{"formula": "PdB3P3", "sg": "Amm2", "xc": "PET-OMAD-S (machine-learned potential)", "E_form [eV per atom]": 0.15}
{"formula": "Pd2Ni2GeSi3", "sg": "Pm", "xc": "MACE-MPA-0 (machine-learned potential)", "remark": "without LO-TO splitting", "ω_max(Γ) [cm⁻¹]": 356}
{"formula": "BaLaZr2O6", "sg": "Fm-3m", "xc": "DFT (LDA)", "E_form [eV per atom]": -3.53}
{"formula": "WMoS4", "sg": "P-6m2", "case": "at 6 GPa", "xc": "DFT (LDA)", "calculated direct band gap [eV]": 1.676, "observed": "WMoS4 (alloy, P63/mmc) at ambient pressure: smallest direct gap 1.85 eV (photoluminescence)"}